Calculations on PdCuBe3Al (space group R3m) with DFT (r2SCAN) yield a cell volume per atom of 10.4 Å^3/atom. Calculations on Sn$_{3}$AgBa (space group I4mm) with DFT (r2SCAN) yield a cell volume per atom of 29.1 Å^3/atom. With r²SCAN+rVV10, we obtain for Zn$_{2}$LaP$_{2}$ (space group P$\bar{3}$m1) a cell volume per atom of 19.8 Å^3/atom. With rev-vdW-DF2, we obtain for ScSCl (space group P3m1) a cell volume per atom of 23.0 Å^3/atom. With DFT (r2SCAN), we obtain for Cd$_{2}$Mg$_{2}$KAs$_{3}$ (space group P$\bar{4}$m2) a cell volume per atom of 25.9 Å^3/atom. With r²SCAN+rVV10, we obtain for niobium triselenide (NbSe$_{3}$) (space group Immm) a cell volume per atom of 22.5 Å^3/atom. When NbSe3 (P21/m) is measured, the volume is 21.39 Å³/atom (diffraction). Calculations on Ru$_{2}$ScSi$_{2}$ (space group P4/nmm) with DFT (r2SCAN) yield a cell volume per atom of 15.8 Å^3/atom. With r²SCAN+rVV10, we obtain for Ga$_{4}$Ni$_{3}$Na$_{6}$K$_{2}$ (space group P$\bar{3}$m1) a cell volume per atom of 30.2 Å^3/atom. With DFT (r2SCAN), we obtain for CsTaB2O6 (space group Pmn21) a cell volume per atom of 14.6 Å^3/atom. Experiment gives it a volume of 14.41 Å³/atom (diffraction). With r²SCAN+rVV10, we obtain for InKGeTe$_{4}$ (space group I$\bar{4}$) a cell volume per atom of 36.8 Å^3/atom. Calculations on SnClF (space group Pnma) with r²SCAN+rVV10 yield a cell volume per atom of 22.8 Å^3/atom. Experimentally, it has a volume of 22.59 Å³/atom (diffraction). With r²SCAN+rVV10, we obtain for NbTe$_{3}$ (space group P2$_{1}$/m) a cell volume per atom of 27.4 Å^3/atom. With DFT (r2SCAN), we obtain for InCd$_{4}$Cu$_{3}$Pd$_{2}$ (space group P4/mmm) a cell volume per atom of 16.3 Å^3/atom. With DFT (r2SCAN), we obtain for IrHfGe (space group Pnma) a cell volume per atom of 16.4 Å^3/atom. Calculations on HCl (space group Cmc21) with DFT (r2SCAN) yield a cell volume per atom of 19.8 Å^3/atom. As measured, HCl (Cmc21) has a volume of 19.77 Å³/atom (diffraction). With r²SCAN+D4, we obtain for AsIO2F4 (space group C2) a cell volume per atom of 14.4 Å^3/atom.